{"compound": "NaHg₂ intermetallic", "space_group": "P6/mmm, #191", "observed": "volume 23.58 Å³/atom (diffraction)", "method": "PBEsol", "average volume per atom [A^3/atom]": 23.5}
{"compound": "ordered Sc₀.₅In₀.₅N", "space_group": "P4̄m2, #115", "system": "-1% isotropic strain within the (001) plane", "method": "optB88-vdW", "calculated band gap [eV]": 1.28}